With r²SCAN + spin-orbit coupling, we obtain for CoRu (Pmma, #51) an orbital moment of Ru for a-axis magnetisation of 0.007 μ_B.
Calculations on Ti₂Pd₅Pt (Pbam, #55) with r2SCAN yield a principal component of the electric field gradient at the platinum site of -14.9 ×10²¹ V/m² and a Pt quadrupolar asymmetry parameter ηQ of 0.10.
With r2SCAN, we obtain for Zr₂FeSb (P2₁/m, #11) a paramagnetic Curie–Weiss temperature of -66 K.
Calculations on BiCuOSe (P4/nmm) with GW (G0W0@r²SCAN) yield a calculated band gap of 1.06 eV. Experiment gives it a band gap of 0.82 eV (powder, infrared diffuse reflectance).
With r2SCAN, we obtain for Na2S2O8 (P-1) (at 300 K) a wavenumber below which modes carry 50% of the heat in a polycrystal with 100 nm grains of 67 cm⁻¹.
Calculations on N on Al's site in YAl3N4 (Cm) (site 2a at 0.75 0 0.41) with r²SCAN with HSE06 band edges yield an unpaired electron number in the q = +2 state of 0.00.
Calculations on Nb₂CrPt₉ (P4/mmm, #123) with r²SCAN + spin-orbit coupling yield a μ_orb of Nb (spins ∥ c) of -0.007 μ_B, an orbital moment of Nb for a-axis magnetisation of -0.010 μ_B and an orbital moment of Cr for a-axis magnetisation of 0.043 μ_B.
Calculations on Pd₂MnAl (P4/mmm, #123) with r²SCAN + spin-orbit coupling yield a μ_orb of Mn (spins ∥ c) of 0.010 μ_B and an orbital moment of Mn for a-axis magnetisation of 0.012 μ_B.